Simulation summary

- Cu2MgSiS4 (I-4): r²SCAN net moment 0.00 μB per atom
- LiAlS2 (R-3m): r²SCAN volume 15.9 Å³ per atom
- rhombohedral Cs2SiTe3O12 (R-3m): r²SCAN volume 13.6 Å³ per atom
- orthorhombic AgCsCl2 (Cmme): r²SCAN volume 32.5 Å³ per atom [measured: AgCsCl2 (Cmcm): volume 29.84 Å³/atom (diffraction)]
- Co3InSn2 (P6/mmm): r²SCAN net moment 0.00 μB per atom
- CaAgBi (P63/mmc): r²SCAN bulk modulus 44 GPa
- tetragonal BiPd2Dy5 (I4/mcm): GGA-PBE (remark: 4f moments left out) net moment 0.00 μB per atom
- orthorhombic ScY3O4Br4 (Amm2): HSE calculated least direct gap 5.39 eV
- monoclinic Fe2Cs6O5 (Cm): r²SCAN+rVV10 energy of formation -1.47 eV per atom
- rhombohedral CdBiO3 (R3), spin polarization neglected: r²SCAN+D4 volume 14.3 Å³ per atom
- rhombohedral Li3P7 (trilithium heptaphosphide) (R3m): r²SCAN density 1.88 g/cm³, energy above competing phases 60 meV/atom, cohesive energy 3.21 eV/atom
- tetragonal ZnAuCu2 (P4/nmm): r²SCAN energy of formation -0.10 eV per atom